In experiments on Si0.5Ge0.5 (alloy, amorphous), the optical gap is 1.45 eV (film, hydrogenated a-Si,Ge:H, about 50 at.% Ge, glow discharge, Tauc plot). TPSS predicts that monoclinic GeSi (No. 5) has a calculated bandgap energy of 0.50 eV.

hybrid DFT (HSE06) gives the (001) surface of tetragonal S5Sn4 (No. 87) (11.1 Å film) a WF of 4.67 eV.

r2SCAN+rVV10 gives the (110) surface of ScFeAl2 (P4/mmm) (8.3 Å film) a calculated bandgap energy of 0.00 eV.

vdW-DF2 gives Ti substituting for Pt (next to 2 Cu and 10 Pt) in Pt7Cu (Fm-3m) (1 in 28) an electronic density of states near the Fermi level (within about 0.4 eV) of 1.000 states/eV per atom.

DFT (r2SCAN) gives v_S^× in rhombohedral Ca2S (No. 166) (24-atom cell) an electronic density of states near the Fermi level (within about 0.4 eV) of 0.466 states/eV per atom.

DFT (r2SCAN) gives the (110) surface of tetragonal Al2NiTi (No. 123) (6.0 Å film) a WF of 4.41 eV.

In the lab, ZnTe (P63mc) shows a band gap of 2.3 eV (nanostructure, micro-photoluminescence of single nanowires at room temperature). DFT (PBEsol) gives Mg_Zn in wurtzite zinc telluride (1 in 18) a calculated largest Eg near the Fermi energy of 1.281 eV and a calculated energy of the lowest unoccupied state relative to the highest occupied state of 1.281 eV.

hybrid DFT (HSE06) predicts that Ni_Cu in orthorhombic CuK2P (No. 63) (1 in 8) has a calculated largest Eg near the Fermi energy of 1.936 eV, a calculated energy of the lowest unoccupied state relative to the highest occupied state of 1.936 eV, a total magnetization of the cell of 1 μ_B and a maximum local spin moment of 0.940 μ_B.

DFT (r2SCAN) predicts that Ga_In in cubic indium(III) nitride (1 in 16) has a cell length a of 4.967 angstrom, a mean dopant–neighbour distance over the 4 closest atoms of 1.983 angstrom and a relative variation of the volume per atom of -1.929 %.

hybrid DFT (HSE06) predicts that Zn_Ca in pyrochlore calcium pyrotantalate (1 in 8) (remark: doubtful: it includes the strain energy of another functional's geometry) has a substitution energy E_sub of 3.76 eV.

DFT-LDA predicts that v_Co^× in tetragonal Co2CrTi (No. 123) (32-atom cell) has an electronic density of states near the Fermi level (within about 0.4 eV) of 0.927 states/eV per atom, a spin polarization ratio near the Fermi energy of 45.96 %, a total magnetization of the cell of 29.12 μ_B and a maximum local spin moment of 2.411 μ_B.

vdW-DF2 predicts that the (10-10) surface of trigonal Ni5Pd (No. 164) (6.6 Å film) has a WF of 4.88 eV.

PBEsol+DMFT predicts that trigonal LaMgNi2Si2 (No. 164) has a calculated bandgap energy of 0.00 eV.

DFT (r2SCAN) gives Ti2CoPd (Cmmm) a K0 of 178 GPa.

vdW-DF-C09 gives monoclinic Al2O6PbTi (No. 15) a hole effective mass mh* harmonically averaged over directions of 1.452 mₑ.

r2SCAN+D3(BJ)-ATM gives orthorhombic Au2CsO2Rb (No. 71) an E_f of -0.94 eV per atom.

optPBE-vdW gives TiNi2Ga (P4/mmm) an electronic density of states near the Fermi level (within about 0.2 eV) of 0.814 states/eV per atom and a Fermi velocity averaged over the Fermi surface of 2.685 10⁵ m/s.

rVV10 gives Mn_Sb in rhombohedral antimony tritelluride (No. 166) (1 in 14) a total magnetization of the cell of 4 μ_B and a maximum local spin moment of 3.902 μ_B.

SOGGA11 predicts that a neutral Rb-on-K antisite in RbKCa2Sb2 (P4mm) (24-atom cell, from the pure elements) has an E_f of 0.03 eV.

WC predicts that Sc3Ru2Ni (P4/mmm) has an electronic density of states near the Fermi level (within about 0.4 eV) of 0.539 states/eV per atom.

DFT (PBEsol) predicts that a neutral Al-on-Na antisite in NaAlP2S6 (Fdd2) (40-atom cell, from the pure elements) has an E_f of 2.90 eV.

r2SCAN+rVV10 predicts that orthorhombic F3OW (No. 63) has a calculated bandgap energy of 0.00 eV.

r2SCAN+rVV10 predicts that Ni substituting for Pt (site 5 of 6) in Pt6Pd4Si5 (C2) (1 in 12) has an electronic density of states near the Fermi level (within about 0.4 eV) of 0.347 states/eV per atom.

SevenNet-0 (machine-learned potential) gives Mg_Ge^× in monoclinic Al2GeMgN4 (No. 6) (32-atom cell, from the pure elements) an E_f of 1.46 eV.

TASK gives Be_Si (site 1 of 2) in orthorhombic FeSi2 (iron disilicide) (No. 64) (6.25% Be) a total magnetization of the cell of 2.001 μ_B and a maximum local spin moment of 1.577 μ_B.

hybrid DFT (HSE06) gives an isolated sheet of monoclinic Ge4Se3Te (No. 11) (1 layer) (remark: doubtful: it includes the strain energy of another functional's geometry) an E_f of -0.12 eV per atom.

DFT (r2SCAN) predicts that triclinic As3In5SnTe (No. 1) has a crystal density of 5.508 g/cc, a mean nearest-neighbour distance of 2.695 angstrom, a cell length a of 6.324 angstrom, a cell parameter along the b axis of 7.715 angstrom, a unit-cell parameter c of 7.746 angstrom and a mean bond length at the As site for 4-fold coordination of 2.665 angstrom.

DFT (r2SCAN) gives the (10-10) surface of Sc4RhAu2Ag (R-3m) (4.1 Å film) a surface formation energy of 1.40 J/m².

r2SCANh gives S substituting for F (6-fold site) in CsNa2F3 (Immm) (1 in 15) (remark: doubtful: it relaxed to a cell whose proportions differ from the given one's by over 8%) a calculated largest Eg near the Fermi energy of 3.550 eV, a calculated energy of the lowest unoccupied state relative to the highest occupied state of 1.823 eV, a total magnetization of the cell of 1 μ_B and a maximum local spin moment of 0.738 μ_B.

DFT (PBEsol) predicts that trigonal CdPb2SeTe2 (No. 156) has a Voigt–Reuss–Hill shear modulus of 19.39 GPa, an aggregate Young's modulus Y (VRH) of 51.67 GPa, a c11 of 74.20 GPa, a c12 of 38.68 GPa and a c13 of 41.35 GPa.

hybrid DFT (HSE06) gives orthorhombic Ge3Hf4SiTi2 (No. 38) a calculated bandgap energy of 0.00 eV.

PET-MAD-S 1.6 (machine-learned potential) predicts that Zn4Sn3SiP8 (C2) has an E_f of -0.30 eV per atom.